1. Na2AgBr3 (Immm): r2SCAN+rVV10 ΔE(VB1–VB2) 0.23 eV
2. trigonal indium selenide (In2Se3) (P-3m1): r2SCAN+SOC valence-band spin-splitting energy 0.00 meV, α (VB spin splitting) 0.00 eV Å, conduction-band spin splitting Δc 0.00 meV, coefficient α of the linear-in-k spin splitting in the conduction band 0.00 eV Å
3. monoclinic nickel molybdenum oxide (NiMoO4) (P21/c): HSE calculated minimum direct energy gap 4.52 eV [measured: NiMoO4 (C2/m): smallest direct gap 2.99 eV (single crystal, 295 K, optical absorption)]
4. CaZn2MnF8 (I-4): r2SCAN+U VBM offset between the two spin channels 1.44 eV, energy of the other spin channel's band edge above the conduction band minimum 0.29 eV